First-principles data

At the DFT (r2SCAN) level, Bi₃Gd [P6₃/mmc] shows a maximum on-site magnetic moment of 7.16 μ_B, a saturation magnetic polarisation J_s of 0.00 T, an absolute spin polarisation at the Fermi level of 0.00 % and a lowest energy among non-FM spin configurations, referenced to FM of -13 meV per magnetic atom.
According to r²SCAN+U+rVV10, TiMnSm₂O₆ [P2₁/c] (remark: 4f moments left out) has a maximum on-site magnetic moment of 4.15 μ_B, a saturation magnetic polarisation J_s of 0.00 T and a lowest energy among non-FM spin configurations, referenced to FM of -3 meV per magnetic atom.
At the DFT (r2SCAN) level, MgCu4Sn-type Ni₄MgGd shows a maximum on-site magnetic moment of 7.10 μ_B, a saturation magnetic polarisation J_s of 0.88 T, an absolute spin polarisation at the Fermi level of 53 % and a lowest energy among non-FM spin configurations, referenced to FM of 20 meV per magnetic atom.
At the DFT (r2SCAN) level, Sc4ZrO [C2/c] (remark: the magnetic order is undecided) shows a maximum on-site magnetic moment of 0.15 μ_B, a saturation magnetic polarisation J_s of 0.00 T, an absolute spin polarisation at the Fermi level of 0.00 % and a lowest energy among non-FM spin configurations, referenced to FM of -4 meV per magnetic atom.
At the DFT (r2SCAN) level, Au₃PbO₆ [R3̄] (remark: the magnetic order is undecided) shows a maximum on-site magnetic moment of 0.12 μ_B, a saturation magnetic polarisation J_s of 0.08 T and a lowest energy among non-FM spin configurations, referenced to FM of 4 meV per magnetic atom.
At the DFT (r2SCAN) level, Mn4FeGa [Cmmm] shows a maximum on-site magnetic moment of 3.37 μ_B, a saturation magnetic polarisation J_s of 0.00 T, an absolute spin polarisation at the Fermi level of 0.00 % and a lowest energy among non-FM spin configurations, referenced to FM of -194 meV per magnetic atom.
According to r²SCAN+rVV10, WNb₃S₈ [R3m] (remark: the magnetic order is undecided) has a maximum on-site magnetic moment of 0.43 μ_B, a saturation magnetic polarisation J_s of 0.12 T, an absolute spin polarisation at the Fermi level of 73 % and a lowest energy among non-FM spin configurations, referenced to FM of 0.0 meV per magnetic atom.
At the DFT (r2SCAN) level, TiNa₂F₅ [P2₁/c] (remark: the magnetic order is undecided) shows a maximum on-site magnetic moment of 0.71 μ_B, a saturation magnetic polarisation J_s of 0.11 T and a lowest energy among non-FM spin configurations, referenced to FM of 0.0 meV per magnetic atom.
According to DFT (r2SCAN), CrBa₂SbO₆ [P6₃/mmc] has a maximum on-site magnetic moment of 2.32 μ_B, a saturation magnetic polarisation J_s of 0.00 T and a lowest energy among non-FM spin configurations, referenced to FM of -73 meV per magnetic atom.
According to DFT (r2SCAN), ErFeO₃ orthoferrite (remark: 4f moments left out) has a maximum on-site magnetic moment of 3.80 μ_B, a saturation magnetic polarisation J_s of 0.00 T and a lowest energy among non-FM spin configurations, referenced to FM of -279 meV per magnetic atom. As measured, ErFeO3 (Pnma) has an ordered moment of 5.8 μB (orthorhombic perovskite, for Er, neutron diffraction) and a saturation magnetisation of 0.0081 T.
According to DFT (r2SCAN), Rb24Pb7AsF48 [P1] (remark: the magnetic order is undecided) has a maximum on-site magnetic moment of 0.17 μ_B, a saturation magnetic polarisation J_s of 0.01 T and a lowest energy among non-FM spin configurations, referenced to FM of -1 meV per magnetic atom.
At the hybrid DFT (HSE06) level, NiBa₃O₄ [R3̄c] (remark: the magnetic order is undecided) shows a maximum on-site magnetic moment of 1.49 μ_B, a saturation magnetic polarisation J_s of 0.00 T and a lowest energy among non-FM spin configurations, referenced to FM of 0.0 meV per magnetic atom.
At the hybrid DFT (HSE06) level, CuMn₈Sr₈Na₇H₄₈ [Imm2] (remark: the magnetic order is undecided) shows a maximum on-site magnetic moment of 1.61 μ_B, a saturation magnetic polarisation J_s of 0.11 T and a lowest energy among non-FM spin configurations, referenced to FM of -4 meV per magnetic atom.
At the r²SCAN+rVV10 level, iron diantimonide [Pnnm] shows a maximum on-site magnetic moment of 2.01 μ_B, a saturation magnetic polarisation J_s of 0.00 T, an absolute spin polarisation at the Fermi level of 0.00 % and a lowest energy among non-FM spin configurations, referenced to FM of -13.8 meV per magnetic atom.
According to hybrid DFT (HSE06), Cr₂FeMg₂₈CaO₃₂ [Fmmm] has a maximum on-site magnetic moment of 3.37 μ_B, a saturation magnetic polarisation J_s of 0.08 T and a lowest energy among non-FM spin configurations, referenced to FM of -4 meV per magnetic atom.
At the DFT (r2SCAN) level, GaCu₄Pu [Cmmm] shows a maximum on-site magnetic moment of 4.89 μ_B, a saturation magnetic polarisation J_s of 0.70 T, an absolute spin polarisation at the Fermi level of 23 % and a lowest energy among non-FM spin configurations, referenced to FM of 5 meV per magnetic atom.
At the r²SCAN+rVV10 level, Rh₃SbTe [Cmcm] (remark: the magnetic order is undecided) shows a maximum on-site magnetic moment of 0.12 μ_B, a saturation magnetic polarisation J_s of 0.04 T, an absolute spin polarisation at the Fermi level of 22 % and a lowest energy among non-FM spin configurations, referenced to FM of 1 meV per magnetic atom.
At the DFT (r2SCAN) level, CoThGe [Pnma] shows a maximum on-site magnetic moment of 1.20 μ_B, a saturation magnetic polarisation J_s of 0.19 T, an absolute spin polarisation at the Fermi level of 19 % and a lowest energy among non-FM spin configurations, referenced to FM of 8 meV per magnetic atom.
According to DFT (r2SCAN), Mg3PuN4 [P2/c] has a maximum on-site magnetic moment of 2.23 μ_B, a saturation magnetic polarisation J_s of 0.00 T and a lowest energy among non-FM spin configurations, referenced to FM of -4 meV per magnetic atom.
At the r²SCAN+U level, V₄NaO₈ [Cm] shows a maximum on-site magnetic moment of 1.38 μ_B, a saturation magnetic polarisation J_s of 0.40 T and a lowest energy among non-FM spin configurations, referenced to FM of 4 meV per magnetic atom.
At the DFT (r2SCAN) level, In₂Mn₅Si [I4/mmm] (remark: the magnetic order is undecided) shows a maximum on-site magnetic moment of 3.69 μ_B, a saturation magnetic polarisation J_s of 0.28 T, an absolute spin polarisation at the Fermi level of 3 % and a lowest energy among non-FM spin configurations, referenced to FM of -150 meV per magnetic atom.
At the DFT (r2SCAN) level, cobalt(II) titanate [R3̄] shows a maximum on-site magnetic moment of 2.52 μ_B, a saturation magnetic polarisation J_s of 0.00 T and a lowest energy among non-FM spin configurations, referenced to FM of -5 meV per magnetic atom. In the lab, CoTiO3 (R-3) shows an ordered moment of 3.08 μB (for Co, at 1.5 K, by neutron diffraction, on a powder).
According to DFT (r2SCAN), NiFe₆₄Si₆₃ [Pm3̄m] (remark: the magnetic order is undecided) has a maximum on-site magnetic moment of 0.82 μ_B, a saturation magnetic polarisation J_s of 0.02 T and an absolute spin polarisation at the Fermi level of 22 %.
According to r²SCAN+rVV10, Hg8Cd7MoTe8Se8 [P1] has a maximum on-site magnetic moment of 2.51 μ_B, a saturation magnetic polarisation J_s of 0.00 T, an absolute spin polarisation at the Fermi level of 0.00 % and a lowest energy among non-FM spin configurations, referenced to FM of -6 meV per magnetic atom.